compound  space group  system  method  remark  calculated minimum direct energy gap [eV]  experiment
Cs2HfI6  Fm-3m  -  HSE  -  3.189  -
rock-salt RbI  -  -  HSE  -  4.615  band gap 6.3 eV (rock salt, mostly low-temperature values)
monoclinic W2GaCuO8  #15  -2% biaxial strain in the (100) plane  GGA-PBEsol  -  0.855  -
trigonal ordered Ga0.5Al0.5N  #156  +1.5% biaxial strain in the (0001) plane, other dimensions held  HSE06@PBE  -  3.764  -
orthorhombic ordered Ge0.75Si0.25  #31  -0.75% uniaxial strain along [001]  HSE  -  0.772  -
rhombohedral BiNaO3  #148  on the lattice of NaNbO3  HSE06@PBE  -  3.243  -
rhombohedral B2NP  #160  +1.6% biaxial strain in the (11-20) plane, other dimensions held  GFN1-xTB (tight binding)  -  0.951  -
tetragonal HgCd2S3  #119  -  PBE+D3(BJ)  -  0.518  -
tetragonal TeI2  #136  -  PBE+D3+SOC  -  0.189  -
Cd5HgS3Se3  Cm  +3% biaxial strain in the (001) plane  GGA-PBE  -  0.319  -
wurtzite CuCl  -  -  GW (G₀W₀@LDA)  -  1.821  CuCl (γ, F-43m): band gap 3.39 eV
tetragonal NbAlSr2O6  #123  on the lattice of Sr2FeNbO6  HSE  -  2.407  -
tetragonal SnPbO2  #99  +1% uniaxial strain along [110]  HSE06@PBE  -  2.478  -
Sn3SiO8  Cmmm  -  SCAN  -  1.894  -
TiSiC2  R3m  +2% uniaxial strain along [0001]  HSE  -  2.131  -
orthorhombic InCsSeTe  #25  -  PBE0  -  1.671  -
monoclinic ordered Sn0.5Ge0.5Te  #12  +0.75% biaxial strain in the (100) plane  GGA-PBE  doubtful: the gap is so narrow that the bands may be crossed or inverted  0.284  -
monoclinic ordered Zr0.5Ti0.5S2  #11  -  r²SCAN  -  0.757  -
double perovskite ReSr2LiO6  #225  +2% uniaxial strain along [111]  r²SCAN  -  2.204  -
monoclinic GaSc2N3  #12  -3% uniaxial strain along [100]  GLLB-SC  -  2.802  -
MgSn5O6  P4mm  -  r2SCAN+D3(BJ)  -  1.750  -
Si3GeSn2  I-4m2  -  HSE06@PBE  -  0.800  -
tetragonal Ta3Ca2NaO10  #123  -  B3LYP  -  4.403  -
HfZrO4  P4/mmm  -  HSE06@PBE  -  5.220  -
Cd2ZnS3  I-4m2  +3% biaxial strain in the (001) plane  r²SCAN  -  1.659  -
monoclinic ordered Ga0.25Al0.75N  #6  +3.6% uniaxial strain along [100]  GGA-PBEsol  -  3.192  Ga0.25Al0.75N (alloy, wurtzite, P63mc): band gap 5.25 eV (film, 300 K, deep-UV photoluminescence)
trigonal PbHg2MgS4  #156  -  HSE06@PBE  -  1.346  -
cubic Na2Te  #225  +0.8% uniaxial strain along [111]  HSE06@PBE  -  2.696  -
Cu2InAlO4  C2/m  +0.5% biaxial strain in the (010) plane  GGA-PBEsol  -  1.105  -
SnSiO4  P63mc  -  HSE06@PBE  -  4.920  -
rhombohedral ordered Cd0.5Zn0.5Se  #160  -  GW (G₀W₀@PBE)  -  1.546  Cd0.5Zn0.5Se (alloy, F-43m): band gap 2.1 eV (experimental value quoted from Adachi's 2009 compilation)
monoclinic FeKSe2  #15  -0.75% biaxial strain in the (001) plane  LDA  -  0.521  -